Simulation summary

HISS+SOC gives fluorite-type SrCl2 (space group Fm-3m) a calculated band gap of 7.29 eV. In experiments on it, the band gap is 7.5 eV (Cl K and L2).
PET-OMat-S (machine-learned potential) predicts that alpha-Ti (space group P63/mmc) (+1.5% shear strain between [11-20] and [1-100]) (remark: without LO-TO splitting) has a highest zone-center phonon of 217 cm-1.
r²SCAN+SOC predicts that Nb2In (space group I4/mmm) has a volume of 19.3 Å³/atom.
PBEsol predicts that Al<sub>5</sub>PAs<sub>2</sub>Sb<sub>2</sub> (space group Imm2) has a longitudinal speed of sound in a polycrystal of 5.486 km/s, a transverse speed of sound in a polycrystal of 3.074 km/s and an elastic Debye temperature of 350.1 K.
rVV10 gives 4Hb-TaS2 (space group P63/mmc) (-0.5% biaxial strain in the (0001) plane) a density of states within about 0.4 eV of the Fermi level of 0.540 states/eV per atom, an energy relative to the unstrained cell of 0.690 meV/atom and a mean in-plane stress, positive in tension of -1.133 GPa.
MS0 predicts that TiMo<sub>3</sub> (space group Fm-3m) has a density of states within about 0.2 eV of the Fermi level of 0.773 states/eV per atom and a mean Fermi velocity of 5.768 10⁵ m/s.
PET-OMAD-S (machine-learned potential) gives silver(I) arsenate (Ag<sub>3</sub>AsO<sub>4</sub>) (space group P-43n) (+3% isotropic strain within the (001) plane) an energy relative to the unstrained cell of 5.530 meV/atom and a mean in-plane stress, positive in tension of 1.988 GPa.
N12-SX predicts that Sn2TiS3Se3 (space group P3m1) (at 0.5 GPa) has a calculated smallest direct gap of 1.085 eV.
r²SCAN+D3(BJ)-ATM+SOC gives Hf3Ti6CN2 (space group C2/m) a volume of 14.9 Å³/atom.
HSE06+D3(BJ) predicts that AlPSe<sub>3</sub> (space group C2/m) has a formation energy of -0.41 eV/atom.
PBEsol predicts that ordered Sr<sub>0.5</sub>Ca<sub>0.5</sub>Te (space group R3m) has a calculated smallest direct gap of 2.201 eV.
PBEsol predicts that tantalum carbide (TaC) (space group Cmcm) (remark: without LO-TO splitting) has a highest zone-center phonon of 616 cm-1.
r2SCAN gives TiNbGaAl (space group Pmmm) a lattice constant a of 3.912 Å, a lattice constant b of 4.004 Å, a lattice constant c of 4.088 Å, a density of 6.159 g/cm³, a mean distance to the nearest neighbour of 2.799 Å and a shortest distance from Al to its first shell of neighbours of 2.799 Å.
r2SCAN gives Sc<sub>2</sub>Ni<sub>2</sub>Ge (space group Immm) a lattice constant a of 4.012 Å, a lattice constant b of 5.035 Å, a lattice constant c of 7.744 Å, a density of 5.943 g/cm³, a mean distance to the nearest neighbour of 2.502 Å and a shortest distance from Ni to its first shell of neighbours of 2.363 Å.
PBEsol predicts that HfSn<sub>3</sub>O<sub>8</sub> (space group P-4m2) (-0.5% uniaxial strain parallel to [001]) has a volume of 13.8 Å³/atom.
PET-OMAD-S (machine-learned potential) predicts that AgAl (space group Pmmn) has a shear modulus (Hill average) of 45.48 GPa, a Young's modulus (Hill average) of 118.2 GPa, a Poisson's ratio (Hill average) of 0.300, a longitudinal speed of sound in a polycrystal of 4.783 km/s, a transverse speed of sound in a polycrystal of 2.556 km/s and an elastic Debye temperature of 336.8 K.
PBEsol gives CaCo<sub>2</sub>SiP (space group I4mm) a volume of 13.9 Å³/atom.
HSE06 gives yttrium(III) selenide (Y<sub>2</sub>Se<sub>3</sub>) (space group C2/m) (+1.5% isotropic strain within the (001) plane) a longest distance from Y to its first shell of neighbours of 2.956 Å and a strain normal to the (001) plane of -1.083 %.
HSE06 gives CoInSn<sub>4</sub> (space group P4/mmm) (with the lattice vectors of CoAuSn<sub>4</sub>) (remark: doubtful) a density of states within about 0.2 eV of the Fermi level of 0.363 states/eV per atom.
PBEsol gives MgCd<sub>2</sub>ZnTe<sub>4</sub> (space group I-4) an elastic Debye temperature of 177.6 K.
vdW-DF3-opt1 predicts that wurtz-stannite MgCu<sub>2</sub>SiSe<sub>4</sub> (applied [010]–[100] shear of +4.5%) has an energy relative to the unstrained cell of 2.939 meV/atom and a shear stress of 0.958 GPa.
r²SCAN+D3(BJ) gives BaSrIn4O8 (space group Pm) (remark: doubtful: it includes the strain energy of another functional's geometry) an energy of mixing from BaIn2O4 and SrIn2O4 in the P21/m structure of 6.839 meV/atom.
BEEF-vdW predicts that CoAg<sub>7</sub> (space group Fmmm) has a volume of 17.8 Å³/atom.
r2SCAN gives V<sub>2</sub>GaC (space group R3m) a formation energy of -0.60 eV/atom.
TPSSh predicts that Sr<sub>2</sub>AgP (space group R-3m) has a volume of 33.5 Å³/atom.
r2SCAN predicts that rutile SnO2 (space group P42/mnm) (+3.6% biaxial strain in the (110) plane) has a lattice constant a of 4.816 Å, a lattice constant c of 3.316 Å, a density of 6.516 g/cm³, a mean distance to the nearest neighbour of 2.084 Å, a shortest distance from Sn to its first shell of neighbours of 2.047 Å and a longest distance from Sn to its first shell of neighbours of 2.142 Å. When unstrained SnO2 (P42/mnm) is measured, a = 4.74 Å. When unstrained SnO2 (cassiterite, P42/mnm) is measured, the density is 7 g/cm³ (synthetic).
HSE06 gives AgCuHgSiSe<sub>4</sub> (space group I-4) a volume of 24.3 Å³/atom.
r2SCAN gives CrGeS2 (space group R-3m) (on the lattice of CrSnS2) (remark: without LO-TO splitting) a highest zone-center phonon of 315 cm-1.
AM05 gives La<sub>2</sub>AgGa<sub>3</sub> (space group Cm) (remark: doubtful: it includes the strain energy of another functional's geometry) a formation energy of -0.59 eV/atom.
r2SCAN predicts that Mg<sub>2</sub>OS (space group Pmmn) (under 6 GPa) has a longest distance from S to its first shell of neighbours of 2.729 Å and a change in volume of -5.203 %.
r2SCAN predicts that GaAl<sub>3</sub>PAs<sub>3</sub> (space group Cm) has a formation energy of -0.61 eV/atom.
r2SCAN predicts that AlB<sub>3</sub>P<sub>2</sub>Sb<sub>2</sub> (space group Cmm2) (under 3 GPa) has a lattice constant a of 7.094 Å, a lattice constant b of 7.265 Å, a lattice constant c of 5.147 Å, a density of 4.568 g/cm³, a mean distance to the nearest neighbour of 2.130 Å and a shortest distance from P to its first shell of neighbours of 2.032 Å.